Calculated properties

1. tetragonal HfTiZn4Al6 (I-42m): v2-sregTM density of states within about 0.4 eV of the Fermi level 0.422 states/eV per atom
2. monoclinic Y6CAs2S3 (C2/m), constrained to the Y6CP2S3 lattice: SG4 density of states within about 0.4 eV of the Fermi level 0.244 states/eV per atom
3. hexagonal TaNb2ZrS8 (P-6m2): LDA density of states within about 0.4 eV of the Fermi level 0.592 states/eV per atom
4. tetragonal Ca2NiO3Br (P4/nmm): r2SCAN+D3(BJ) density of states within about 0.4 eV of the Fermi level 0.200 states/eV per atom, spin polarisation near the Fermi level 65.98 %, shear modulus (Hill average) 38.17 GPa, Young's modulus (Hill average) 93.82 GPa, elastic constant C11 169.4 GPa, elastic constant C12 59.33 GPa
5. tetragonal IrGa4Al (I4/mcm), -1.2% biaxial strain parallel to (001): optB88-vdW (remark: doubtful: the average over energy may be far from the value at the Fermi level itself, and can even change the other way) density of states within about 0.4 eV of the Fermi level 0.375 states/eV per atom
6. Gd4SnPTe2 (Imma), C2/m order with 46% unlike pairs: r²SCAN density of states within about 0.4 eV of the Fermi level 0.335 states/eV per atom, spin polarisation near the Fermi level 8.97 %, largest spin moment on one atom 7.096 μB, energy relative to the P2/m order with 46% unlike pairs 0.535 meV/atom
7. trigonal Mg6MnAs2 (P3): HSE06 density of states within about 0.4 eV of the Fermi level 0.335 states/eV per atom, spin polarisation near the Fermi level -21.10 %, largest spin moment on one atom 4.426 μB
8. rhombohedral Sb4MnSe8 (R-3m), +0.8% biaxial strain parallel to (0001): PBEsol density of states within about 0.4 eV of the Fermi level 0.401 states/eV per atom, spin polarisation near the Fermi level 12.97 %, largest spin moment on one atom 3.716 μB, energy relative to the unstrained cell 0.770 meV/atom, mean in-plane stress, positive in tension 0.674 GPa
9. hexagonal TiCr2AlC2 (P6_3/mmc), +2% uniaxial deformation along [0001], cell otherwise fixed: PBEsol density of states within about 0.4 eV of the Fermi level 0.664 states/eV per atom, spin polarisation near the Fermi level 16.52 %, largest spin moment on one atom 0.697 μB, energy relative to the unstrained cell 4.795 meV/atom, uniaxial stress, positive in tension 7.149 GPa
10. tetragonal Sr4WSnO8 (P4/mmm), +4.5% [100] uniaxial strain: EV93 density of states within about 0.4 eV of the Fermi level 0.233 states/eV per atom
11. tetragonal CrCoPt6 (P4mm): r2SCAN+rVV10 density of states within about 0.4 eV of the Fermi level 0.990 states/eV per atom, largest spin moment on one atom 3.239 μB
12. cubic NbIrCuAl (P-43m): rSCAN density of states within about 0.4 eV of the Fermi level 0.427 states/eV per atom
13. orthorhombic CsUZrTe5 (Pmma): HSE06 density of states within about 0.4 eV of the Fermi level 0.234 states/eV per atom, spin polarisation near the Fermi level 9.54 %, largest spin moment on one atom 1.997 μB
14. rhombohedral MnCo3 (R-3m): PBEsol density of states within about 0.4 eV of the Fermi level 1.663 states/eV per atom, spin polarisation near the Fermi level 15.69 %, largest spin moment on one atom 0.742 μB [experiment: Co0.75Mn0.25 (alloy, Fm-3m): ordered moment 0.6 μB (for Co, average moment)]
15. BeCu2PbSe4 (Aem2): mBEEF density of states within about 0.4 eV of the Fermi level 0.337 states/eV per atom
16. tetragonal La6Sn3Se2 (I4/mmm): TASK density of states within about 0.4 eV of the Fermi level 0.409 states/eV per atom
17. tetragonal Lu8Fe2InGa5 (I4/mmm): PBEsol density of states within about 0.4 eV of the Fermi level 0.560 states/eV per atom, shear modulus (Hill average) 46.49 GPa, Young's modulus (Hill average) 117.7 GPa, elastic constant C11 154.7 GPa, elastic constant C12 34.77 GPa, elastic constant C13 66.40 GPa
18. CuAuLi8 (I41/a), +1% biaxial strain in the (001) plane: LDA+SOC density of states within about 0.4 eV of the Fermi level 0.358 states/eV per atom, energy relative to the unstrained cell 0.450 meV/atom, mean in-plane stress, positive in tension 0.409 GPa
19. orthorhombic HfNb2Pd15Si3 (Cmmm), +1.6% uniaxial deformation along [010], cell otherwise fixed: r²SCAN density of states within about 0.4 eV of the Fermi level 0.604 states/eV per atom, energy relative to the unstrained cell 3.375 meV/atom, uniaxial stress, positive in tension 4.269 GPa
20. tetragonal Co9B2Ge4 (I-42m): PBEsol density of states within about 0.4 eV of the Fermi level 0.875 states/eV per atom, spin polarisation near the Fermi level -21.42 %, largest spin moment on one atom 0.509 μB
21. triclinic Sc3In3Sb2S4 (P-1): PBEsol density of states within about 0.4 eV of the Fermi level 0.238 states/eV per atom
22. tetragonal Sc4CoRu3C8 (I-42m), at 1.5 gigapascals: HSE06 density of states within about 0.4 eV of the Fermi level 0.329 states/eV per atom
23. trigonal Hf2TaSnS8 (P3m1): HSE06 density of states within about 0.4 eV of the Fermi level 0.166 states/eV per atom
24. monoclinic Nb2CoAl4 (Cm), ferromagnetic configuration: MS1 density of states within about 0.4 eV of the Fermi level 0.388 states/eV per atom, spin polarisation near the Fermi level -7.56 %, largest spin moment on one atom 1.552 μB